Calculations on C49 hafnium digermanide (+2% uniaxial strain along [001], other dimensions held) with r²SCAN (remark: without LO-TO splitting) yield a highest optical phonon frequency at Γ of 223 cm⁻¹. Calculations on TiMo6 (R-3m, rhombohedral) with HSE06 (remark: without LO-TO splitting) yield a highest optical phonon frequency at Γ of 294 cm⁻¹. With HSE06, we obtain for CuAgBi (P6_3mc, hexagonal) (remark: without LO-TO splitting) a highest optical phonon frequency at Γ of 154 cm⁻¹. With rVV10, we obtain for ZrHfS3Te (P3m1, trigonal) (-1% biaxial strain in the (0001) plane) (remark: without LO-TO splitting) a highest optical phonon frequency at Γ of 317 cm⁻¹. With r²SCAN, we obtain for NaFeO6Cl (P312, trigonal) (remark: without LO-TO splitting) a highest optical phonon frequency at Γ of 815 cm⁻¹. Calculations on RbAg2CuS2 (I4/mmm) with HSE06 (remark: without LO-TO splitting) yield a highest optical phonon frequency at Γ of 420 cm⁻¹. Calculations on MgBe2Se3 (Cc) with PET-OMAD-S (machine-learned potential) (remark: without LO-TO splitting) yield a highest optical phonon frequency at Γ of 514 cm⁻¹. With HSE12, we obtain for TiNbZn2 (P4/mmm, tetragonal) (-2% uniaxial strain along [100]) (remark: without LO-TO splitting) a highest optical phonon frequency at Γ of 301 cm⁻¹. Calculations on AgSnGaF6 (P312, trigonal) (at 5 GPa) with r²SCAN (remark: without LO-TO splitting) yield a highest optical phonon frequency at Γ of 539 cm⁻¹. Calculations on BaVO2H (P4/mmm, tetragonal) with r²SCAN (remark: without LO-TO splitting) yield a highest optical phonon frequency at Γ of 990 cm⁻¹. Calculations on Ba3In2As3P (C2, monoclinic) (at 1 GPa) with PBEsol (remark: without LO-TO splitting) yield a highest optical phonon frequency at Γ of 303 cm⁻¹. With HSE06+D3(BJ), we obtain for CuC2N3 (copper(I) dicyanamide) (Cmcm, orthorhombic) (remark: without LO-TO splitting) a highest optical phonon frequency at Γ of 2462 cm⁻¹. Experimentally, it has a highest zone-centre phonon of 2294 cm⁻¹ (powder, Raman and infrared spectroscopy).